## Ga3As2Sb in Cc, no. 9
DFT (PBEsol) results
average volume per atom: 24.7 Å3/atom

## RbAuC2N2 in R-3, no. 148
revPBE results
average volume per atom: 29.3 Å3/atom
expt.: RbAuC2N2 (C2/c): volume = 22.07 Å³/atom (diffraction)

## TlGaTeSe in Ima2, no. 46
DFT (r2SCAN) results
average volume per atom: 29.4 Å3/atom

## InSbSe3 in R3m
rVV10 results
average volume per atom: 27.5 Å3/atom

## LiFe6Ge4 in R-3m, no. 166
SevenNet-l3i5 (machine-learned potential) results
average volume per atom: 13.0 Å3/atom
expt.: volume = 13.13 Å³/atom (diffraction)

## Ruddlesden–Popper Li2SrNb2O7 in Cmcm, no. 63
DFT (PBEsol) results
average volume per atom: 11.6 Å3/atom
expt.: volume = 11.74 Å³/atom (diffraction)

## Sr2CaMgF8 in I4/mmm
DFT (PBE) results
average volume per atom: 14.4 Å3/atom

## chalcopyrite ZnGeP2 in I-42d
DFT (PBEsol) results
average volume per atom: 19.8 Å3/atom
expt.: volume = 20.05 Å³/atom (diffraction)

## zinc-blende SiC
DFT (PBE) results
average volume per atom: 10.5 Å3/atom
expt.: volume = 10.35 Å³/atom (diffraction)

## SrPb3 in Pm-3m, no. 221
MACE-MPA-0 (machine-learned potential) results
average volume per atom: 32.1 Å3/atom
expt.: SrPb3 (P4/mmm): volume = 30.84 Å³/atom (diffraction)

## MnWO4 in P2/c
PET-OMat-S (machine-learned potential) results
average volume per atom: 12.2 Å3/atom
expt.: volume = 11.50 Å³/atom (diffraction)

## In4GaSb5 in Imm2
DFT (PBEsol) results
average volume per atom: 33.4 Å3/atom

## tetragonal BiOCl
SevenNet-0+D3(BJ) (machine-learned potential) results
average volume per atom: 18.6 Å3/atom
expt.: volume = 18.49 Å³/atom (293 K, diffraction)

## ZrTiSi2 in Pmc2_1, no. 26
DFT (PBEsol) results
average volume per atom: 16.0 Å3/atom

## Al3InGa2As6 in P1, no. 1
PET-OMat-S+D3(BJ) (machine-learned potential) results
average volume per atom: 23.7 Å3/atom

## Sn3GeAsS2Cl in Pm, no. 6
rev-vdW-DF2 results
average volume per atom: 25.1 Å3/atom